{"compound": "AuCu5Sn6", "space_group": "P-3m1", "system": "-1.5% [0001] uniaxial strain", "method": "PBEsol", "volume [Å³/atom]": 19}
{"compound": "Fe2PtCo", "space_group": "Pmmm", "method": "MACE-MPA-0 (machine-learned potential)", "volume [Å³/atom]": 13}
{"compound": "SnSi3O8", "space_group": "R3m", "system": "under 5 GPa", "method": "LDA", "volume [Å³/atom]": 19}
{"compound": "Cu2SrO2", "space_group": "I41/amd", "method": "MACE-MPA-0 (machine-learned potential)", "volume [Å³/atom]": 15}
{"compound": "K2SrH2Br2", "space_group": "P4/mmm", "system": "under 2 GPa", "method": "PBE+D3", "volume [Å³/atom]": 28}
{"compound": "calcium pyroniobate (Ca2Nb2O7)", "space_group": "Cmc21", "expt.": "Ca2Nb2O7 (Pna21): volume = 12.73 Å³/atom (293 K, diffraction)", "method": "SevenNet-l3i5 (machine-learned potential)", "volume [Å³/atom]": 14}
{"compound": "Si2Bi2O", "space_group": "I4/mmm", "system": "under 1 GPa", "method": "PET-MAD-S 1.6 (machine-learned potential)", "volume [Å³/atom]": 30}
{"compound": "Ti2N2O", "space_group": "Cmc21", "system": "-4.5% [100] uniaxial strain", "method": "vdW-DF", "volume [Å³/atom]": 17}
{"compound": "Zn2SSe", "space_group": "P3m1", "method": "PBEsol+D3(BJ)", "volume [Å³/atom]": 21}
{"compound": "La5Sn3", "space_group": "P63/mcm", "system": "(10-10) in-plane biaxial strain of +2%", "method": "MACE-MPA-0 (machine-learned potential)", "volume [Å³/atom]": 35}
{"compound": "Al", "space_group": "Fm-3m", "expt.": "volume = 16.60 Å³/atom (diffraction)", "method": "EAM (force field)", "volume [Å³/atom]": 16}
{"compound": "PtNi3Si4", "space_group": "Pm", "system": "+0.5% biaxial strain in the (001) plane", "method": "GFN1-xTB (tight binding)", "remark": "doubtful: it relaxed to a cell whose proportions differ from the given one's by over 8%", "volume [Å³/atom]": 15}